{"formula": "YBi2FeO6", "sg": "R3", "xc": "PBE0", "net moment [μB per atom]": 0.50}
{"formula": "ordered Hg0.625Zn0.375S0.875Se0.125", "sg": "P3m1", "xc": "Stillinger-Weber (force field)", "volume [Å³ per atom]": 23.3}
{"formula": "Zr6BSnSi", "sg": "P-6", "xc": "WC", "density of states within about 0.4 eV of the Fermi level [states/eV per atom]": 0.741}
{"formula": "CdMnTi2O6", "sg": "R3", "case": "+3.6% shear, axes [11-20] and [0001]", "xc": "PBE+U", "net moment [μB per atom]": 0.50}
{"formula": "CoNbSe4", "sg": "P-6m2", "case": "-1.5% equibiaxial strain in (0001)", "xc": "rev-vdW-DF2", "density of states within about 0.2 eV of the Fermi level [states/eV per atom]": 0.725, "energy relative to the unstrained cell [meV/atom]": 5.136, "mean in-plane stress, positive in tension [GPa]": -2.838}
{"formula": "ordered CdS0.5Se0.5", "sg": "P3m1", "xc": "PBEsol+U", "theoretical smallest direct gap [eV]": 0.523}
{"formula": "Ca2SbTaO6", "sg": "I4/m", "case": "at a pressure of 6 GPa", "xc": "DFT-PBE", "lattice constant a [Å]": 5.680, "lattice constant c [Å]": 8.296, "density [g/cm³]": 5.942, "mean distance to the nearest neighbour [Å]": 2.097, "shortest distance from Ta to its first shell of neighbours [Å]": 1.968, "longest distance from Ta to its first shell of neighbours [Å]": 1.989}
{"formula": "ordered ScIn0.5Ga0.5O3", "sg": "P-6m2", "xc": "DFT-PBEsol", "mean electron mass [electron masses]": 0.39}
{"formula": "wurtzite AlN", "sg": "P63mc", "case": "+0.8% biaxial strain in the (10-10) plane", "xc": "DFT (LDA)", "static permittivity": 8.5, "observed": "unstrained AlN (wurtzite, P63mc): static permittivity 9.14"}
{"formula": "ordered Sn0.8Ge0.2S0.2Te0.8", "sg": "R3m", "xc": "PET-OMat-S (machine-learned potential)", "remark": "without LO-TO splitting", "top optical phonon [cm⁻¹]": 196}
{"formula": "GeSb2S4", "case": "sheet, +0.5% biaxial strain in its plane", "xc": "DFT-PBEsol", "remark": "doubtful: the gap is so narrow that the bands may be crossed or inverted", "theoretical smallest direct gap [eV]": 0.353}
{"formula": "TiSiC2", "sg": "P3m1", "case": "+2.4% equibiaxial strain in (0001)", "xc": "DFT-PBE", "volume [Å³ per atom]": 12.2}
{"formula": "AgBiCl4", "case": "sheet", "xc": "DFT-PBE", "remark": "doubtful", "hole mass (harmonic mean over directions) [m_e]": 1.401}
{"formula": "Mg7ZnO8", "sg": "Cmmm", "case": "-2.25% uniaxial strain along [100]", "xc": "DFT (LDA)", "remark": "doubtful", "hole mass (harmonic mean over directions) [m_e]": 1.786}
{"formula": "Ba2SnTiO6", "sg": "P4/mmm", "case": "-1% equibiaxial strain in (001)", "xc": "DFT-HSE06", "theoretical smallest direct gap [eV]": 3.462}
{"formula": "CaLaTa2O6", "sg": "Fm-3m", "xc": "DFT-PBE", "volume [Å³ per atom]": 13.3}
{"formula": "ordered ScGa0.5Al0.5O3", "sg": "R3", "xc": "DFT-PBEsol", "hole mass (harmonic mean over directions) [m_e]": 1.561}
{"formula": "BiAsN2F2", "case": "freestanding sheet", "xc": "PBE+D3", "electron affinity [eV]": 3.69}
{"formula": "vacancy-ordered double perovskite Cs2PbCl6", "case": "at a pressure of 3 GPa", "xc": "DFT-PBE", "lattice constant a [Å]": 10.14, "density [g/cm³]": 4.373, "mean distance to the nearest neighbour [Å]": 2.778, "shortest distance from Cl to its first shell of neighbours [Å]": 2.548, "longest distance from Cl to its first shell of neighbours [Å]": 2.548, "change in volume [%]": -17.67, "observed": "Cs2PbCl6 (Fm-3m) at ambient pressure: a = 10.415 Å (experimental value quoted from earlier work)"}
{"formula": "ordered Ru3Ge0.5Si0.5", "sg": "P4/mmm", "xc": "DFT-PBE", "density of states within about 0.2 eV of the Fermi level [states/eV per atom]": 1.681, "spin polarisation near the Fermi level [%]": -6.81, "largest spin moment on one atom [μB]": 0.279}
{"formula": "CaZnO2", "sg": "I41/amd", "xc": "PBE+D3(BJ)", "remark": "doubtful", "hole mass (harmonic mean over directions) [m_e]": 1.193}
{"formula": "Li3Pt", "sg": "Fm-3m", "xc": "PET-MAD-S 1.6 (machine-learned potential)", "lowest optical phonon at the zone centre (negative if imaginary) [cm⁻¹]": 200.8}
{"formula": "InGaSe3", "sg": "R-3c", "xc": "rSCAN", "remark": "doubtful: it includes the strain energy of another functional's geometry", "energy of formation [eV per atom]": -0.44}
{"formula": "YScAl2N4", "sg": "Pmm2", "xc": "DFT (LDA)", "remark": "doubtful: it includes the strain energy of another functional's geometry", "energy of formation [eV per atom]": -1.78}
{"formula": "ordered Sn0.75Ge0.25O", "sg": "C2/m", "xc": "GLLB-SC", "theoretical smallest direct gap [eV]": 3.224}
{"formula": "Pd2GeSi", "sg": "Pmc21", "xc": "DFT-PBEsol", "volume [Å³ per atom]": 15.2}
{"formula": "Cd2Zn2S3Se", "sg": "P3m1", "case": "+3% biaxial strain in the (0001) plane, other dimensions held", "xc": "DFT-PBEsol", "theoretical smallest direct gap [eV]": 0.703}
{"formula": "Lu4Mn3O12", "sg": "I4/mmm", "xc": "DFT-r2SCAN", "largest spin moment on one atom [μB]": 2.810}
{"formula": "ordered Ga0.5Al0.5As0.5Sb0.5", "sg": "R3m", "case": "-0.8% equibiaxial strain in (0001)", "xc": "DFT-PBE", "strain normal to the (0001) plane [%]": 0.370}
{"formula": "PbZn4Se5", "sg": "I4/mmm", "xc": "PET-OMat-S (machine-learned potential)", "volume [Å³ per atom]": 22.0}
{"formula": "Ba2HfRuO6", "sg": "P4/mmm", "case": "biaxially strained by +1.6% in the (001) plane, cell otherwise fixed", "xc": "DFT-r2SCAN", "remark": "not the ground state", "mean distance to the nearest neighbour [Å]": 2.213, "shortest distance from Ba to its first shell of neighbours [Å]": 2.866, "longest distance from Ba to its first shell of neighbours [Å]": 2.970}
{"formula": "Co", "sg": "Fm-3m", "xc": "DFT-PBEsol", "net moment [μB per atom]": 1.64, "observed": "saturation moment per atom 1.75 μB (fcc, 0 K)"}